formula, space group, case, observed, method, remark, result
AgCu2Sn(100) slab, "Ama2, #40", thickness t = 8.9 Å, -, PBEsol+D3(BJ), -, "near-Fermi-level density of states (DOS, window half-width ≈ 0.2 eV) 0.276 states/eV per atom"
YScTa2O8, P2, -, -, DFT-r2SCAN, doubtful: it includes the strain energy of another functional's geometry, formation energy referenced to the P2/c phases of YTaO4 and ScTaO4 20.66 meV/atom
ordered Hf0.5Zr0.5O2, "P-4m2, #115", "Sb_Zr, 1 out of 4", -, DFT-PBE, -, lattice parameter along the a axis 3.617 Å; cell parameter along the c axis 5.286 Å; mean distance between the dopant and its 4 nearest neighbours 2.103 Å; atomic volume change ΔΩ/Ω_0 1.244 %
Mo2CoS4(001) slab, "C2/m, #12", thickness t = 10.8 Å, -, DFT-r2SCAN, -, "near-Fermi-level density of states (DOS, window half-width ≈ 0.2 eV) 0.687 states/eV per atom"
ordered Sc0.5Al0.5N, "P4/mmm, #123", -, -, DFT-PBE, -, highest Γ-point phonon frequency of the simulation cell 614.8 cm-1
HfWO4, "Cmmm, #65", -, -, DFT-r2SCAN, -, "near-Fermi-level density of states (DOS, window half-width ≈ 0.2 eV) 0.737 states/eV per atom"
hexagonal ZnSe(10-10) slab, -, thickness t = 7.0 Å, "ZnSe (F-43m): surface energy = 0.6 J/m² ((110) face, fracture energy, fracture experiments)", PET-OMAD-S (machine-learned potential), -, surface energy γ 0.3 J/m²
ordered Ge0.5Si0.5P, "Cm, #8", "free-standing 2D crystal, 2L", -, PBE+D3, -, calculated band-gap energy 0.7 eV
Y4Sc2In2SN7, "Imm2, #44", dopants on mutually distant sites, -, PET-OMat-S (machine-learned potential), -, pair interaction energy E_int (negative values indicate attraction) 0.270 eV
Ga2AlPAs2(010) slab, "Imm2, #44", thickness t = 11.9 Å, -, DFT-r2SCAN, -, electron affinity 4.2 eV
Na2Zn(101) slab, "I4/mcm, #140", thickness t = 11.2 Å, -, DFT-PBE, -, average nearest-neighbor distance ⟨d_NN⟩ 2.928 Å; extent of the slab's atomic coordinates along the surface normal 9.767 Å; separation of the closest pair of atoms 2.562 Å
TiO2-II, -, -, TiO2 (P42/mnm): volume = 10.38 Å³/atom (diffraction), Buckingham (force field), -, mean atomic volume 10 Å^3/atom
HfTiGe2Si2, C2, -, -, DFT-PBE, -, "near-Fermi-level density of states (DOS, window half-width ≈ 0.4 eV) 0.352 states/eV per atom"
2H beta-GaSe, -, "free-standing 2D crystal, 4L", -, PBE+D3(BJ), -, cleavage energy 0.3 J/m²
tetragonal BaO2(001) slab, -, thickness t = 13.5 Å, -, DFT-PBEsol, -, calculated band-gap energy 2.1 eV
Ti2AlN MAX phase, -, -, -, DFT (LDA), -, "near-Fermi-level density of states (DOS, window half-width ≈ 0.4 eV) 0.428 states/eV per atom"
ordered GaTe0.5Se0.5, "R3m, #160", -, -, PET-OMAD-S+D3(BJ) (machine-learned potential), -, ΔE_f -0.4 eV atom⁻¹
ordered Ge0.5Si0.5O2(001) slab, "P21/c, #14", thickness t = 9.4 Å, -, DFT-PBE, -, surface energy γ 1.4 J/m²
PtPdSi, "I-4m2, #119", "neutral Pt_Si, biaxially strained by +3% in the (001) plane, cell of 24 atoms", -, DFT-PBEsol, -, "near-Fermi-level density of states (DOS, window half-width ≈ 0.4 eV) 0.427 states/eV per atom"
BaMg2, P63/mmc, -, volume = 34.16 Å³/atom (diffraction), PET-MAD-S 1.6 (machine-learned potential), -, mean atomic volume 35 Å^3/atom
R8 Sn(11-20) slab, -, 7.0-Å-thick slab passivated with hydrogen, -, DFT-PBEsol, -, valence band maximum below the vacuum level 4.7 eV
ordered Ge1.5Si1.5N4, "Pm, #6", "neutral V_Si (site 3 of 3), supercell of 28 atoms", -, DFT-PBEsol, -, calculated width of the largest electronic gap close to E_F 2.164 eV; calculated energy gap between occupied and unoccupied states 0.000 eV
Ti2NbN3, I4/mmm, "(001) surface, 19.2 Å film", -, DFT (LDA), -, "near-Fermi-level density of states (DOS, window half-width ≈ 0.2 eV) 0.425 states/eV per atom"
Ga2BAs3, "Cm, #8", -, -, DFT-PBE, -, lattice parameter along the a axis 6.707 Å; lattice constant b 11.52 Å; cell parameter along the c axis 3.821 Å